Compound; Symmetry; System; lab value; Functional; Remark; Result
YLaO2; R-3m, no. 166; -; -; LDA; -; "isotropic shear modulus μ (Hill approximation) 45.65 GPa; VRH Young's modulus 120.3 GPa; c11 160.1 GPa; c12 66.70 GPa; c13 79.11 GPa; c33 239.9 GPa"
Pt3SnS8; C2/m, no. 12; -; -; OFR2; doubtful; directional harmonic mean hole mass ⟨1/mh*⟩⁻¹ 1.431 m_0
A15 V3Ir; Pm-3n; +3.6% biaxial strain in the (111) plane; unstrained V3Ir (Pm-3n): volume 13.70 Å³/atom (diffraction); r2SCAN; -; volume 14 Å3/atom
CrB4; Immm; +1.6% biaxial strain in the (001) plane; unstrained CrB4 (Immm): volume 7.45 Å³/atom (diffraction); HSE06; -; volume 7 Å3/atom
Sn2GeSiO6; R3; -; -; LAK; doubtful: it includes the strain energy of another functional's geometry; formation enthalpy -2.0 eV/atom
La2Cd2Sb2N; I4/mmm, no. 139; -; -; PBEsol; -; "c33 126.2 GPa; c44 20.83 GPa; VRH Poisson's ratio 0.288; polycrystalline longitudinal sound velocity 3.731 km s⁻¹; polycrystalline transverse sound velocity 2.037 km s⁻¹; Debye temperature (elastic) 231.5 K"
AlAsSiS; P3m1, no. 156; -; -; rev-vdW-DF2; -; volume 23 Å3/atom
Pd6NbSb; P4/mmm, no. 123; -; -; TASK; -; near-Fermi-level density of states (DOS, window half-width ≈ 0.2 eV) 0.516 states/eV per atom
SnZnO3; R32, no. 155; -; -; r2SCAN; -; formation enthalpy -1.7 eV/atom
Al2HfSi; Cmcm, no. 63; -; -; HSE06; -; calculated band gap 0.0 eV
Au2ThRb2S4; C2/m, no. 12; -; -; PBEsol; doubtful: this method may have relaxed the cell to another structure than the given one; "lowest Γ-point phonon frequency excluding acoustic modes (imaginary reported as negative) 19.60 cm^-1; orientationally averaged electronic relative permittivity εr,∞ 6.707"
K3FrBr4; Cmmm, no. 65; using the FrRb3Br4 cell parameters; -; PBEsol+D4+SOC; without LO-TO splitting; highest-frequency Γ mode without LO–TO splitting 115 cm^-1
Pb2MgSnTe4; R-3m; -; -; PBEsol; -; volume 31 Å3/atom
HfMgN2; R-3m, no. 166; -1% strain applied along the [0001] axis; -; DD-PBE0; -; calculated Eg (direct) 3.274 eV
Sr2GeO4; I4/mmm, no. 139; +0.5% isotropic strain within the (001) plane; -; PBEsol; -; calculated Eg (direct) 3.210 eV
BaTaBiO6; P312; -; -; PBEsol; -; incompressibility 81 GPa
MnCaTe2O8; C2/m, no. 12; -; -; r²SCAN+SOC; -; magnetic moment per atom 0.2 μB/atom
TiTaCN; P-6m2, no. 187; -; -; MS1; -; magnetic moment per atom 0.1 μB/atom
ZrGeO4; I41/amd; -; -; r2SCAN; -; "directionally averaged lattice thermal conductivity κL at 300 K 14.52 W/(m K); basal-plane (⊥ c) lattice thermal conductivity at T = 300 K 13.81 W/(m K); lattice thermal conductivity κL along c at 300 K 15.96 W/(m K); isotropic average of the lattice thermal conductivity tensor at 300 K in the absence of isotopic disorder 14.77 W/(m K)"
Pd3Nb; Fmmm, no. 69; -; -; r²SCAN+SOC; -; near-Fermi-level density of states (DOS, window half-width ≈ 0.4 eV) 0.475 states/eV per atom
CaSr2BaSe4; Cmmm, no. 65; +0.75% isotropic strain within the (010) plane; -; r2SCAN; -; "strain energy Es 1.175 meV atom⁻¹; avg. in-plane stress (+ = tension) 0.794 GPa"
ZnTeO4; P2/c, no. 13; using the ZnWO4 cell parameters; -; PET-OMAD-S (machine-learned potential); without LO-TO splitting; highest-frequency Γ mode without LO–TO splitting 757 cm^-1
MgNbIrZn; F-43m; -; -; optPBE-vdW; doubtful: the gap is so narrow that the bands may be crossed or inverted; calculated band gap 0.1 eV
PtZrHfTe6; P3m1, no. 156; -; -; r²SCAN-L; -; near-Fermi-level density of states (DOS, window half-width ≈ 0.2 eV) 0.238 states/eV per atom
PdRhLa2; Amm2, no. 38; -; -; PET-OMat-S (machine-learned potential); -; "isotropic shear modulus μ (Hill approximation) 16.71 GPa; VRH Young's modulus 46.38 GPa; VRH Poisson's ratio 0.387; polycrystalline longitudinal sound velocity 3.343 km s⁻¹; polycrystalline transverse sound velocity 1.433 km s⁻¹; Debye temperature (elastic) 165.2 K"
ScInGa2N4; R-3m; -2.4% biaxial strain in the (0001) plane; -; HSE06; -; calculated band gap 2.5 eV
RbCdCl3; P63/mmc; -; -; PBEsol; without LO-TO splitting; highest-frequency Γ mode without LO–TO splitting 257 cm^-1
AgBaBr6; R-3m, no. 166; -; -; PBEsol; -; "c33 54.27 GPa; c44 18.89 GPa; VRH Poisson's ratio 0.328; polycrystalline longitudinal sound velocity 2.550 km s⁻¹; polycrystalline transverse sound velocity 1.291 km s⁻¹; Debye temperature (elastic) 138.2 K"
In4Sb3P; Cm, no. 8; -; -; PET-MAD-S 1.6 (machine-learned potential); -; "isotropic shear modulus μ (Hill approximation) 21.10 GPa; VRH Young's modulus 55.05 GPa; VRH Poisson's ratio 0.305; empirically predicted hardness HV 3.185 GPa; polycrystalline longitudinal sound velocity 3.706 km s⁻¹; polycrystalline transverse sound velocity 1.964 km s⁻¹"
SnZr2S6; C2/m, no. 12; -; -; r²SCAN+rVV10; -; effective mass of electrons 0.62 m_0
VB; Pnma, no. 62; -; -; HSE06; -; lowest Γ-point phonon frequency excluding acoustic modes (imaginary reported as negative) 278.7 cm^-1
GaAgBr4; C2, no. 5; -; -; r2SCAN; -; "orientationally averaged electronic relative permittivity εr,∞ 3.247; n_avg (long-wavelength limit, mean over directions) 1.802"